Ir3Si4 (iridium silicide) [Pnma, #62] was studied in rev-vdW-DF2, where its atomic volume equals 14.7 Å3/atom.
Experimentally, ZrCl (R-3m) has a volume of 22.37 Å³/atom (diffraction). Within rev-vdW-DF2, ZrCl (zirconium chloride) [R-3m, #166] is found to have an atomic volume of 22.6 Å3/atom.
ZrBr3 (zirconium bromide) [P6_3/mcm, #193] was studied in rev-vdW-DF2 (remark: has imaginary modes; open d shells are described poorly without a U), where its atomic volume equals 30.9 Å3/atom.
orthorhombic PtF6 [Pnma, #62] was studied in rev-vdW-DF2 (remark: open d shells are described poorly without a U), where its atomic volume equals 14.1 Å3/atom.
In the lab, TiF2 (Fm-3m) shows a volume of 11.42 Å³/atom (diffraction). Within rev-vdW-DF2, TiF2 (titanium fluoride) [Fm-3m, #225] (remark: open d shells are described poorly without a U) is found to have an atomic volume of 11.4 Å3/atom.
Within rev-vdW-DF2, rhombohedral VI3 (remark: open d shells are described poorly without a U) is found to have an atomic volume of 34.2 Å3/atom.
Experimentally, SiP (Cmc21) has a volume of 20.64 Å³/atom (293 K, diffraction). Within rev-vdW-DF2, orthorhombic SiP [Cmc2_1, #36] is found to have an atomic volume of 20.7 Å3/atom.
Within rev-vdW-DF2, WOI3 [Pnnm, #58] (remark: open d shells are described poorly without a U) is found to have an atomic volume of 30.5 Å3/atom.
IrI3 [Fddd] was studied in rev-vdW-DF2, where its atomic volume equals 33.2 Å3/atom.
As measured, Al (Fm-3m) has a volume of 16.60 Å³/atom (diffraction). Within rev-vdW-DF2, fcc Al is found to have an atomic volume of 16.5 Å3/atom.
Ta4N5 (tantalum nitride) [I4/m, #87] was studied in rev-vdW-DF2, where its atomic volume equals 11.2 Å3/atom.
In experiments on HfCl4 (P2/c), the volume is 27.35 Å³/atom (diffraction). HfCl4 (hafnium chloride) [P2/c, #13] was studied in rev-vdW-DF2 (remark: has imaginary modes), where its atomic volume equals 27.5 Å3/atom.